Computed values

Crystal; Space group; Case; Method; Remark; Result; lab value
SiTe2; I-42d, #122; -; r²SCAN+rVV10; -; formation energy from the elements -0.08 eV atom⁻¹; -
Rb4Ni11O24; P-1; -; r²SCAN+U; -; "mass density 4.26 g/cm³; formation energy ΔEcp relative to the most competing phases 64 meV atom⁻¹"; -
Zr2Hf; P6/mmm, #191; -; DFT (r2SCAN); -; magnetic moment 0.00 μ_B/atom; -
Ta7Sc2O2; I4/mmm, #139; -; DFT (r2SCAN); -; V/N 15.8 Å3/atom; -
In3Ca2Sr2Na3O10 (131); C2/m, #12; -; DFT (r2SCAN); -; surface energy per unit area 0.88 J/m2; -
Pt27Sc9B; P6_3/mcm, #193; spin-unpolarized; DFT (r2SCAN); -; V/N 15.6 Å3/atom; -
MoTl2O6; Aea2, #41; -; DFT (r2SCAN); -; magnetic moment 0.00 μ_B/atom; -
Bi2O3; C2, #5; -; DFT (r2SCAN); -; V/N 18.2 Å3/atom; Bi2O3 (P-421c): volume = 16.88 Å³/atom (diffraction)
Co2PmSi2; I4/mmm, #139; -; DFT (r2SCAN); 4f moments left out; magnetic moment 0.00 μ_B/atom; -
PtMg3; Pm-3m, #221; -; DFT (r2SCAN); -; compression modulus 80 GPa; -
Ag2GeTe3 (011); Cc, #9; -; r²SCAN+rVV10; may be polar; surface energy per unit area 0.45 J/m2; -
Nb8Al7MnO31F; Cm, #8; -; DFT (r2SCAN); -; "shear modulus μ 73 GPa; Young's modulus 194 GPa"; -
Y7NaSi8; Pmmn, #59; -; DFT (r2SCAN); -; "shear modulus μ 59 GPa; Young's modulus 142 GPa"; -
Be3SrO4; P-62c, #190; -; DFT (r2SCAN); -; V/N 10.2 Å3/atom; volume = 10.21 Å³/atom (diffraction)
Co10AlB3; Fm-3m; -; DFT (r2SCAN); -; "shear modulus μ 82 GPa; Young's modulus 220 GPa"; -
C14 Laves phase Ni3Mo2Si; -; -; DFT (r2SCAN); -; "shear modulus μ 145 GPa; Young's modulus 367 GPa"; -